Simulation summary

Au6GaBi [P4/mmm] | hybrid DFT (HSE06) | calculated Eg^SOC 0.00 eV
ZnTiWO6 [P-31c] | DFT (r2SCAN) | number of electrons in occupied 3d states per Zn atom 9.9 | occupied Zn 3d band center relative to the valence band maximum -4.06 eV | number of electrons in occupied 3d states per Ti atom 1.9 | occupied Ti 3d band center relative to the valence band maximum -3.18 eV | number of electrons in occupied 5d states per W atom 3.0 | occupied W 5d band center relative to the valence band maximum -4.33 eV
kiddcreekite Cu6SnWS8 | DFT (r2SCAN) | slope of Eg versus pressure 34.0 meV/GPa | calculated hydrostatic deformation potential of the gap (dE_g/dlnV) -2.17 eV | bulk modulus (K) 63.6 GPa
cubic antiperovskite Ca3GeO [Pm-3m] | DFT (r2SCAN) | splitting of the top two valence bands 0.00 eV
RbMn2PuBr8 [P-3] | r²SCAN+U | volume per atom 35.3 Å^3/atom
ScSn2 [Cmmm] | DFT (r2SCAN) | imaginary part of the dielectric constant due to interband transitions at 0.5 eV 65 | imaginary part of the dielectric constant due to interband transitions at 0.75 eV 64 | imaginary part of the dielectric constant due to interband transitions at 1 eV 45 | imaginary part of the dielectric constant due to interband transitions at 1.25 eV 29 | imaginary part of the dielectric constant due to interband transitions at 1.5 eV 27 | imaginary part of the dielectric constant due to interband transitions at 2 eV 26
tetragonal strontium titanate [I4/mcm] | GW (G0W0 from r²SCAN) | calculated minimum vertical gap between the valence and conduction bands 3.63 eV | quasiparticle weight at the valence band maximum 0.74 | quasiparticle weight at the conduction band minimum 0.75 | calculated Eg^SOC 3.61 eV | calculated spin-orbit-corrected direct band-gap energy 3.61 eV [experimental value: band gap = 3.26 eV (perovskite, single crystal, 3 K, optical absorption)]
ScCo4P2 [P42/mnm] | DFT (r2SCAN) (remark: metallic, and in good metals electrons carry most of the heat) | bulk/shear modulus ratio 1.84 | longitudinal sound velocity 6.92 km s⁻¹ | speed of sound (transverse waves) 3.89 km s⁻¹ | mean acoustic wave velocity 4.33 km s⁻¹ | Debye temperature 564 K | minimum lattice thermal conductivity κ_min 1.6 W/m·K
PaAs [Fm-3m] | DFT (r2SCAN) | mean Bader basin volume V_Bader of Pa 22.0 Å^3 | mean Bader basin volume V_Bader of As 26.3 Å^3
BaAu2Al3 [C2/m] | DFT (r2SCAN) | Ba 5d projected DOS at the Fermi level (states/eV per Ba atom) 0.58 | Au 5d projected DOS at the Fermi level (states/eV per Au atom) 0.071 | Al 3p projected DOS at the Fermi level (states/eV per Al atom) 0.31
TaV2B6 [P6/mmm] | DFT (r2SCAN) | modulus of rigidity (G) 238 GPa | E-modulus 565 GPa | Poisson ratio 0.19 | density 7.75 g/cm³ | bulk modulus (K) 298 GPa | universal elastic anisotropy (AU) 0.13
Ir8Pd [I4/mmm] | DFT (r2SCAN) | Bader partial charge averaged over Ir sites 0.00 e | Bader partial charge averaged over Pd sites 0.02 e
CoGaAlO4 [P41] | hybrid DFT (HSE06) | calculated minimum vertical gap between the valence and conduction bands 3.63 eV
chromium(III) selenide (Cr2Se3) [P-31c] | DFT (r2SCAN) | site-projected magnetic moment of Se -0.14 μB
C20H20N2NiO10 [P-1] | r²SCAN+rVV10 | number of electrons in occupied 2p states per N atom 3.5 | occupied N 2p band center relative to the valence band maximum -6.23 eV | number of electrons in occupied 1s states per H atom 0.5 | occupied H 1s band center relative to the valence band maximum -6.60 eV | number of electrons in occupied 3d states per Ni atom 8.2 | occupied Ni 3d band center relative to the valence band maximum -1.14 eV
Ca4Pd2Ag5 [P2/m] | DFT (r2SCAN) | dNN(Pd–Pd) 2.65 angstrom | NN Pd–Ag separation 2.72 angstrom | dNN(Ag–Ag) 2.81 angstrom | NN Ca–Pd separation 2.89 angstrom